Simulation summary

According to MACE-MPA-0 (machine-learned potential), orthorhombic NiGe (Pnma) (+2.4% uniaxial strain along [100]) has a ΔE vs. the undeformed cell of 2.148 meV per atom and a uniaxial normal stress (compression negative) of 2.103 GPa.
At the r²SCAN level, an isolated sheet of CdI$_{2}$ (+2% biaxial strain in its plane) (remark: doubtful) shows a directionally averaged hole effective mass (harmonic mean) of 0.666 mₑ.
In the lab, CdSe (F-43m) shows a Young's modulus of 53 GPa (film, on GaSb (211)B substrate, nanoindentation). In the lab, unstrained CdSe (P63mc) shows a shear modulus of 15 GPa (polycrystal, 298 K). At the r²SCAN level, CdSe (F$\bar{4}$3m) (on the lattice of CdS) shows a G$_{H}$ of 8.28 GPa, a VRH Young's modulus of 24.09 GPa, an elastic constant C$_{11}$ of 95.14 GPa, an elastic constant C$_{12}$ of 88.16 GPa and an elastic constant C$_{44}$ of 14.55 GPa.
As measured, unstrained NbP (I41md) has a highest zone-centre phonon of 391 cm⁻¹ (single crystal, Raman at room temperature). According to PET-MAD-S 1.6 (machine-learned potential), NbP (I4$_{1}$md) (+1% biaxial strain in the (100) plane) (remark: without LO-TO splitting) has a maximum zone-center phonon frequency (no LO-TO splitting) of 353 cm^-1.
At the PBE0@PBE level, CdSnS$_{2}$ (R3m) (+1.5% uniaxial strain along [1-100], other dimensions held) shows a computed band gap E$_{g}$ of 1.14 eV.
According to GGA-PBE, cubic RbPbCl$_{3}$ has a directionally averaged hole effective mass (harmonic mean) of 0.213 mₑ.
In experiments on unstrained ZrTiO4 (orthorhombic, Pbcn), the density is 5.15 g/cm³ (theoretical density from unit cell). According to GGA-PBEsol, ZrTiO4 (Cmmm) (+1.6% biaxial strain in the (100) plane) has a lattice constant a of 6.591 Å, a unit-cell parameter b of 6.814 Å, a c of 3.157 Å, a ρ of 4.757 g/cm3, an average nearest-neighbor distance of 1.994 Å and a minimum first-shell coordination distance d$_{min}$ of Ti of 1.948 Å.
At the LDA level, ZrI$_{4}$ (P$\bar{4}$3m) (+2% biaxial strain in the (001) plane) shows a volume of 42.8 Å3/atom.